Calculated properties

formula; space group; system; method; remark; result; measured
SnSe2 (stannic selenide); -; two-dimensional structure; DFT-PBE; -; lowest q = 0 optical phonon frequency ν_opt (minus sign if imaginary) 104.1 1/cm; -
4H-carborundum; P6_3mc, no. 186; initial symmetry P63mc; DFT-PBE; -; "lowest q = 0 optical phonon frequency ν_opt (minus sign if imaginary) 190.9 1/cm; mean clamped-ion dielectric constant 7.125; long-wavelength refractive index n_∞ averaged over polarisation directions 2.669; birefringence (n_e − n_o) 0.055"; "electronic permittivity = 6.78 (4H, along c), refractive index = 2.6 (4H); SiC (4-layer polytype, P63mc): size of the birefringence = 0.0543 (doped, at 584 nm, interference fringes in a prism)"
MnAsS; Pnma; -; MACE-MPA-0 (machine-learned potential); not the ground state; lowest q = 0 optical phonon frequency ν_opt (minus sign if imaginary) 39.36 1/cm; -
Zr4HfO10; R-3m; -; SevenNet-l3i5 (machine-learned potential); -; lowest q = 0 optical phonon frequency ν_opt (minus sign if imaginary) 68.50 1/cm; -